First-principles data

Task: estimate the r2SCAN result for Pd₂Cu₃Zn₄In (space group R3̄m, #166).
Answer: V/N 14 Å³/atom

Task: estimate the r2SCAN result for ReAsTe (space group Pmn21).
Answer: V/N 20 Å³/atom

Q: What does r²SCAN+rVV10 give for Zn2NF (space group Pna21)?
A: The V/N is 13 Å³/atom.

Q: What does r²SCAN+rVV10 give for KMgHF₂ (space group P3̄m1, #164)?
A: The V/N is 12 Å³/atom.

Task: estimate the r2SCAN result for ZrTe (space group P6̄m2, #187).
Answer: V/N 24 Å³/atom
As measured, it has a volume of 23.63 Å³/atom (diffraction).

Q: What does LDA give for TaVO₅ (space group Cmcm, #63)?
A: The V/N is 16 Å³/atom.
Experiment gives TaVO5 (Pnma) a volume of 16.19 Å³/atom (diffraction).

Q: What does r2SCAN give for MgAg (space group I4₁/amd, #141)?
A: The V/N is 18 Å³/atom.
As measured, MgAg (Pm-3m) has a volume of 16.85 Å³/atom (diffraction).

Q: What does r2SCAN give for Ba3SrSn3Si (space group C2/m)?
A: The V/N is 37 Å³/atom.

Task: estimate the rev-vdW-DF2 result for BiSI (space group P4/nmm, #129).
Answer: V/N 33 Å³/atom
In the lab, BiSI (Pnma) shows a volume of 29.62 Å³/atom (diffraction).

Task: estimate the r²SCAN+rVV10 result for Y₂Rh₃Si (space group P6₃/mmc, #194).
Answer: V/N 17 Å³/atom

Q: What does r2SCAN give for MgPtGa (space group Pnma, #62)?
A: The V/N is 17 Å³/atom.

Q: What does PBEsol give for MoP (space group P6₃/mmc, #194)?
A: The V/N is 14 Å³/atom.
Measurements on MoP (P-6m2) find a volume of 14.35 Å³/atom (diffraction).

Task: estimate the r²SCAN+rVV10 result for BiSeI (space group Pmmn, #59).
Answer: V/N 36 Å³/atom
Experimentally, BiSeI (Pnma) has a volume of 32.34 Å³/atom (293 K, diffraction).

Task: estimate the PBEsol result for Na₄Pt₃ (space group P4/mmm, #123).
Answer: V/N 20 Å³/atom

Task: estimate the r²SCAN+rVV10 result for PbSnS₂ (space group Pmc2₁, #26).
Answer: V/N 25 Å³/atom

Task: estimate the r2SCAN result for SrAg₂ (space group Imma, #74).
Answer: V/N 26 Å³/atom
As measured, it has a volume of 25.57 Å³/atom (diffraction).